DFT results

- In3TeSeS (space group P3m1): PET-OMat-S (machine-learned potential) Hill shear modulus 14.87 GPa, aggregate Young's modulus Y (VRH) 39.78 GPa, C$_{11}$ 65.78 GPa, C$_{12}$ 32.75 GPa, C$_{13}$ 32.84 GPa, C$_{33}$ 45.64 GPa
- In2Al5AsSb6 (space group Cm): r2SCAN atomic volume 29.9 Å³ per atom
- SrMg2Bi2 (space group P-3m1), (11-20) surface, 4.8 Å film: PBE surface energy σ 0.44 J/m²
- S$_{2}$Se$_{2}$SiSn, isolated sheet: HSE06 (remark: doubtful) conduction band minimum below the vacuum level 5.42 eV
- SnGeSi4 (space group Imm2): HSE06@PBE calculated E$_{g}$ (direct) 0.910 eV
- CoCu (space group P-6m2), (11-20) surface, 12.3 Å film: PBEsol total magnetic moment per atom 0.81 Bohr magnetons per atom
- NiAs-type CuSn(10$\bar{1}$0) surface, 3.5 Å film: PBE+D3(BJ) calculated electronic band gap 0.00 eV
- Bi$_{2}$GeS$_{2}$Te$_{2}$ (space group R3m): rVV10 atomic volume 29.6 Å³ per atom
- NiPd (space group R$\bar{3}$m): PBEsol length of lattice vector a 2.657 Å, lattice parameter c 12.51 Å, mass density 10.75 g/cm3, nearest-neighbor distance averaged over all atoms 2.589 Å, minimum nearest-neighbour distance 2.589 Å
- delafossite AgAlO2 (space group R-3m), (11-20) surface, 8.7 Å film: r2SCAN conduction band minimum below the vacuum level 3.66 eV
- MoReS$_{3}$Se (space group Pm), isolated sheet, 1 layer: SevenNet-0 (machine-learned potential) (remark: doubtful: it includes the strain energy of another functional's geometry) formation energy per atom -0.62 eV per atom
- ClILi$_{2}$(11$\bar{2}$0) surface (space group R$\bar{3}$m), 8.0 Å film: PBE ionisation energy 6.02 eV
- GaAlO3 (space group R-3), (0001) surface, 8.9 Å film: HSE06@PBE ionisation energy 7.91 eV
- ZnTe (space group F-43m): PBE atomic volume 29.5 Å³ per atom [measured: volume = 28.22 Å³/atom (diffraction)]
- TaMoGe2Si2 (space group I41md): MACE-MPA-0 (machine-learned potential) formation energy per atom -0.28 eV per atom
- PtTe (space group R$\bar{3}$m), isolated sheet, 2 layers: LDA density of electronic states g(E) within roughly 0.2 eV on either side of the Fermi level 0.474 states/eV per atom
- Ge$_{2}$PdPt (space group Pmn2$_{1}$): PBEsol atomic volume 16.0 Å³ per atom
- TaWS4 (space group Cm): PBE+D3(BJ) length of lattice vector a 12.04 Å, lattice parameter b 3.227 Å, lattice parameter c 11.21 Å, mass density 7.610 g/cm3, nearest-neighbor distance averaged over all atoms 2.427 Å, ∠(a, c) of the conventional cell 99.03 deg
- F$_{4}$KY(11$\bar{2}$0) surface (space group R$\bar{3}$m), 5.9 Å film: rev-vdW-DF2 ionisation energy 8.05 eV
- GeNi$_{2}$Si(100) surface (space group Pmn2$_{1}$), 8.5 Å film: MACE-MPA-0 (machine-learned potential) surface energy σ 1.58 J/m²
- Ga$_{3}$Ta$_{2}$, film, in (100) orientation,, about 10 Å thick ({310} on the underlying cubic axes), with Zn for the outermost Ga: PBE workfunction 4.08 eV
- Ge$_{2}$Hg$_{3}$MgSe$_{8}$ (space group C2): PET-OMat-S (machine-learned potential) bulk modulus B$_{0}$ 27 GPa
- AlGaO$_{4}$Zn (space group Imma), lithium dopant on a zinc site, 1 in 4: PBEsol calculated largest spacing between adjacent energy levels near the Fermi level 3.466 eV, calculated gap between the highest occupied and lowest unoccupied levels 0.000 eV
- fluorite-type F$_{2}$Sr(111) surface, 10.0 Å film: PW91 surface energy σ 0.47 J/m² [measured: surface energy = 0.356 J/m² (single crystal, (111) face, cleavage)]
- HfO$_{4}$Zr(010) surface (space group Pc), 10.1 Å film: LDA calculated electronic band gap 3.35 eV
- C$_{6}$NbTa$_{2}$Ti$_{3}$ (space group P2/m): SCAN density of electronic states g(E) within roughly 0.4 eV on either side of the Fermi level 0.275 states/eV per atom
- C$_{2}$HfZr (space group P4/mmm), neutral vacant hafnium site, 32-atom cell: PBE mean radial displacement of the defect's first coordination shell (positive outward) 0.111 Å, largest displacement magnitude among host-lattice atoms 0.116 Å
- Ga3NAs2 (space group P3m1), Si substituting for As (site 1 of 2), 1 in 8: PET-OMat-S (machine-learned potential) energy of substitution 1.13 eV
- BaF$_{4}$Sr(11$\bar{2}$0) surface (space group R$\bar{3}$m), 8.6 Å film: HSE06@PBE conduction band minimum below the vacuum level 0.79 eV
- Cd2ZnSTe2 (space group P3m1), (11-20) surface, 6.5 Å film: PBE (remark: doubtful: it includes the strain energy of another functional's geometry) surface energy σ 0.23 J/m²
- PdPtSi$_{2}$(010) surface (space group P2$_{1}$/m), 5.4 Å film: PBE surface energy σ 1.35 J/m²
- MoTe$_{2}$, antimony dopant on a tellurium site in a sheet, 12.5% Sb: HSE06 (remark: doubtful) workfunction 4.94 eV